compound	symmetry	case	theory	remark	volume per atom [Å³ per atom]	experimental value
AuClCs₃I₂Na	Pm	-	DFT (PBEsol)	-	46.0	-
TiSe	P-6m2	-	MACE-MPA-0 (machine-learned potential)	-	17.2	TiSe (P63/mmc): volume 17.06 Å³/atom (diffraction)
Cu₂V₃	I4/mmm	-	DFT (PBEsol)	-	12.3	-
GaMoPd	P6̄m2	-	DFT (r2SCAN)	-	14.9	-
Co₂CuPtTi₂W₂	Fmmm	-	SevenNet-l3i5 (machine-learned potential)	doubtful: it relaxed to a cell whose proportions differ from the given one's by over 8%	13.9	-
SiGe	P-6m2	-	DFT (r2SCAN)	-	21.3	-
Ga₄S₃Te	P3m1	-	rVV10	-	24.7	-
AlIn₃P₃Sb	Pm	ε_[100] = -1.2%, uniaxial	DFT (LDA)	-	25.4	-
TiPtAl	P63/mmc	-	r2SCAN+SOC	-	15.2	-
CaIn₂Sb	C2/m	-	hybrid DFT (HSE06)	-	27.3	-
In₃Pd₃Pt₃Sc₂Zr	Imm2	under biaxial strain of -1% in the (100) plane	hybrid DFT (HSE06)	-	17.4	-
GaB3N4	Pm	-	hybrid DFT (HSE06)	-	7.7	-